When Ti4InGa [C2/m, No. 12] is calculated with HSE06 hybrid DFT, the cell volume per atom is 17.2 Å³ per atom.
When Cu2AgAl3S6 [C2, No. 5] is calculated with r2SCAN meta-GGA, the Cu–neighbour distance averaged over the 4 closest atoms is 2.305 Å and the Ag–neighbour distance averaged over the 4 closest atoms is 2.495 Å.
Experimentally, Ge (Fd-3m) has a volume of 22.63 Å³/atom (298 K, diffraction). We ran DFT-LDA on 4H-Ge [P63/mmc] and found that its cell volume per atom is 22.6 Å³ per atom.
We ran r2SCAN meta-GGA on Ga2SSe2 [Cm, No. 8] and found that its calculated bandgap is 1.04 eV.
When Al4NPAs2 [P-42m] (+1% biaxial strain in the (001) plane) is calculated with PET-MAD-S 1.6 (machine-learned potential), the strain energy is 1.710 meV atom⁻¹ and the average in-plane stress (σxx + σyy)/2 (tensile > 0) is 1.461 GPa.
We ran HSE06 hybrid DFT on dolomite-type SrMgC2O6 and found that its cell volume per atom is 11.6 Å³ per atom.
When YScO3 [Imma] is calculated with HSE06 hybrid DFT, the calculated direct band gap is 5.231 eV.
Experimentally, Mg3N2 (anti-bixbyite, Ia-3) has a band gap of 2.8 eV. When trimagnesium dinitride [R-3c, No. 167] is calculated with B1WC, the calculated bandgap is 2.33 eV.
We ran r2SCAN meta-GGA on Pd2AuAl3 [P4/mmm, No. 123] (lattice parameters set to Pd2NiAl3 values) and found that its ρ(300 K) is 6.1 micro-ohm cm.
When IrInS [Pmn2_1, No. 31] is calculated with HSE06 hybrid DFT, the calculated direct band gap is 1.310 eV.
When ZrTi2Mo [P4/mmm, No. 123] is calculated with EAM (force field) (remark: doubtful: it relaxed to a cell whose proportions differ from the given one's by over 8%), the arithmetic mean of the Voigt and Reuss shear moduli is 52.45 GPa, the VRH Young's modulus is 140.5 GPa, the elastic stiffness constant C11 is 173.0 GPa, the elastic stiffness constant C12 is 133.6 GPa, the elastic stiffness constant C13 is 128.0 GPa and the elastic stiffness constant C33 is 190.4 GPa.
When CaZnSn [P6_3/mmc, No. 194] is calculated with DFT (PBEsol), the mass per unit volume is 5.233 g/cm3, the avg. NN distance rNN is 2.851 Å, the unit-cell edge length a is 4.557 Å, the lattice constant c is 7.911 Å and the average of the 3 shortest interatomic distances from the Sn site is 2.631 Å.
When Rb2HfCl6 [P-3m1] is calculated with DFT (PBEsol), the elastic stiffness constant C33 is 20.47 GPa, the elastic stiffness constant C44 is 1.46 GPa and the νH is 0.336.
We ran HISS on Cs5H4F [C2/m, No. 12] and found that its calculated direct band gap is 3.998 eV.
We ran DFT (PBEsol) on AuGa2 [C2/c, No. 15] (lattice parameters set to AuSn2 values) and found that its DOS within ~0.2 eV of EF is 0.425 states/eV per atom, its orientationally averaged unscreened plasma frequency is 6.362 eV and its product of resistivity and electron mean free path, averaged over directions is 12.58 10⁻¹⁶ Ω m².
When calcium wolframate [P2/c, No. 13] is calculated with TASK, the calculated bandgap is 4.33 eV.
When Mo2IrAl9 [P312, No. 149] is calculated with DFT (PBEsol), the bulk modulus B0 is 145 GPa.
We ran r2SCAN meta-GGA on RaTe3 [P-42_1m, No. 113] and found that its arithmetic mean of the Voigt and Reuss shear moduli is 16.21 GPa, its VRH Young's modulus is 39.88 GPa, its elastic stiffness constant C11 is 40.85 GPa, its elastic stiffness constant C12 is 23.76 GPa, its elastic stiffness constant C13 is 13.79 GPa and its elastic stiffness constant C33 is 38.77 GPa.
We ran PET-OMAD-S (machine-learned potential) on MgZrCuAg [F-43m, No. 216] and found that its vL (polycrystal) is 4.609 km s⁻¹, its transverse wave speed cT in a polycrystalline solid is 2.286 km s⁻¹ and its Debye temperature from elastic constants is 296.0 K.
We ran DFT (PBEsol) on TiW2RuN2 [Imm2, No. 44] and found that its cell volume per atom is 11.6 Å³ per atom.
When Lu3ZrO [Pm-3m, No. 221] is calculated with r2SCAN meta-GGA, the bulk modulus B0 is 84 GPa.
We ran DFT (PBEsol) on Bi6O8S [R-3, No. 148] and found that its arithmetic mean of the Voigt and Reuss shear moduli is 24.46 GPa, its VRH Young's modulus is 58.69 GPa, its elastic stiffness constant C11 is 79.38 GPa, its elastic stiffness constant C12 is 12.32 GPa, its elastic stiffness constant C13 is 15.10 GPa and its elastic stiffness constant C33 is 53.37 GPa.
When magnesium metastannate [Pnma, No. 62] is calculated with MACE-MPA-0 (machine-learned potential), the cell volume per atom is 11.4 Å³ per atom.
When AgF [P63/mmc] (+2.4% biaxial strain in the (0001) plane) is calculated with HSE06 hybrid DFT (remark: doubtful: it relaxed to a cell whose proportions differ from the given one's by over 8%), the minimum optical phonon frequency ω_min at the Γ point (imaginary modes negative) is 58.58 cm⁻¹.
As measured, unstrained GaS (P63/mmc) has a band gap of 2.5 eV. When β-gallium monosulfide [P6_3/mmc, No. 194] (shear strain of +1.12% between the [1-100] and [11-20] directions) is calculated with PBE0-1/3, the calculated bandgap is 3.66 eV.
We ran HSE06 hybrid DFT on Ca4N2ClI [R-3m, No. 166] ((11-20) in-plane biaxial strain of +2.4%) and found that its perpendicular strain ε⊥ along the (11-20) normal is -1.051 %.
We ran RPA@r²SCAN on Zr2ZnAl [Pmmm] and found that its E_f is -0.36 eV atom⁻¹.
As measured, unstrained MgCO3 (R-3c) has a volume of 9.29 Å³/atom (diffraction). We ran PET-OMat-S+D3(BJ) (machine-learned potential) on magnesite (MgCO3) [R-3c] (-4.5% uniaxial strain along [1-100]) and found that its cell volume per atom is 9.2 Å³ per atom.
When BaGa4Al3 [P4/mmm] is calculated with r2SCAN meta-GGA, the ρ(300 K) is 16.3 micro-ohm cm.
When Hf2RuTiO8 [Cmmm, No. 65] is calculated with N12, the DOS within ~0.4 eV of EF is 0.279 states/eV per atom, the degree of spin polarisation around EF is -91.19 % and the largest local spin magnetic moment μ_spin is 1.401 μB.
We ran HSEsol on Sc2InN3 [P2/m, No. 10] and found that its calculated direct band gap is 1.817 eV.
We ran SevenNet-0 (machine-learned potential) on LaLuCu2O2Se2 [P4mm, No. 99] and found that its minimum optical phonon frequency ω_min at the Γ point (imaginary modes negative) is 39.71 cm⁻¹.